Calculated properties

- AgIn4Ni [#123]: PBEsol mean atomic volume 20.1 Å³ per atom
- MnPd3Zn4 [P4/mmm], -1% biaxial strain in the (001) plane: PBEsol (001) out-of-plane strain 1.684 %
- Pb2LiNaCl6 [#146]: r2SCAN bulk modulus 22 GPa
- Ni12Fe3Mn [#123]: r2SCAN density 8.797 g/cm^3, mean nearest-neighbour distance 2.475 Å, a-axis length 3.522 Å, c-axis lattice parameter 14.10 Å, mean Fe-site bond distance (CN = 12) 2.484 Å
- BaAsBS4 [C2/m]: HSE06 mean As-site bond distance (CN = 3) 2.286 Å
- simple cubic BiBaO3, P = 1.5 GPa: HSE06 (remark: doubtful: the cells may differ in a second way, such as a distortion that only some of them made, so their differences needn't come from the stated change) average DOS within approximately ±0.4 eV of the Fermi level 0.111 states/eV per atom
- C16H22O8 [#2]: r2SCAN+D3(BJ) mean atomic volume 9.0 Å³ per atom; vs lab value: volume 9.77 Å³/atom (293 K, diffraction)
- Co2Sr2GeSi [#99]: PBEsol E_form -0.48 eV/atom
- NbInO4 [#13], [010] axis strained uniaxially by +1%: GW (G0W0@HSE06) computed minimum direct band gap 5.329 eV, median energy of optical excitations 9.349 eV
- Sc2S2Se [R-3m]: rev-vdW-DF2 harmonic mean of the directional hole effective masses 0.379 m_0, VRH shear modulus G 21.73 GPa, Young's modulus E in the Hill approximation 54.62 GPa, C11 111.6 GPa, C12 29.15 GPa
- As4S3Te3, ultrathin sheet: WC computed E_g 0.85 eV
- Al2Hg4Y3 [#12], using the Y3Zn4Al2 cell parameters: HSE06 average DOS within approximately ±0.2 eV of the Fermi level 0.394 states/eV per atom